When YTe (space group P4/nmm) is calculated with r2SCAN, the bulk resistivity at room temperature is 50.6 uOhm cm.

We ran PBEsol on trigonal Ga$_2$AlN$_2$P (space group P3m1, trigonal) (+2% biaxial strain in the (11-20) plane) and found that its bulk resistivity at room temperature is 40.3 uOhm cm.

When orthorhombic Co$_4$HfNbSi$_4$ (space group Cmmm, orthorhombic) is calculated with r2SCAN, the bulk resistivity at room temperature is 15.1 uOhm cm.

We ran r2SCAN on tetragonal ruthenium aluminide (space group P4/mmm, tetragonal) and found that its bulk resistivity at room temperature is 6.8 uOhm cm. As measured, RuAl (Pm-3m) has a resistivity of 14.3 μΩ cm (polycrystal, 300 K, van der Pauw).

We ran r2SCAN on hexagonal SrZnAg (space group P$\bar{6}$m2, hexagonal) and found that its bulk resistivity at room temperature is 14.7 uOhm cm.

We ran r2SCAN on BaSrZn2SiGa (space group P3m1) and found that its bulk resistivity at room temperature is 65.8 uOhm cm.

When cubic Pt$_3$Pd (space group Pm$\bar{3}$m, cubic) is calculated with PBEsol (remark: doubtful), the bulk resistivity at room temperature is 8.8 uOhm cm.

We ran PBEsol on monoclinic BaZnSn (space group C2/m, monoclinic) (remark: doubtful) and found that its bulk resistivity at room temperature is 38.6 uOhm cm.

We ran PBEsol on tetragonal Ta$_2$RhNiCu$_2$Al$_2$ (space group P$\bar{4}$m2, tetragonal) and found that its bulk resistivity at room temperature is 54.1 uOhm cm.

When trigonal Hf$_2$Zr$_2$CN$_3$ (space group P$\bar{3}$m1, trigonal) is calculated with PBEsol, the bulk resistivity at room temperature is 19.2 uOhm cm.

When orthorhombic YCu$_3$Al$_2$ (space group Cmmm, orthorhombic) is calculated with PBEsol, the bulk resistivity at room temperature is 12.0 uOhm cm.

When NbCu2 (space group P6/mmm) (on the lattice of NbAu2) is calculated with r2SCAN (remark: doubtful), the bulk resistivity at room temperature is 48.4 uOhm cm.

When W2IrCo (space group Pmmm) is calculated with r2SCAN, the bulk resistivity at room temperature is 10.1 uOhm cm.

When orthorhombic LaZn (space group Imma, orthorhombic) is calculated with PBEsol, the bulk resistivity at room temperature is 50.1 uOhm cm.

When orthorhombic W$_2$IrPt (space group Cmmm, orthorhombic) is calculated with PBEsol, the bulk resistivity at room temperature is 14.2 uOhm cm.

When cubic MgHfIrZn (space group F$\bar{4}$3m, cubic) is calculated with r2SCAN, the bulk resistivity at room temperature is 27.4 uOhm cm.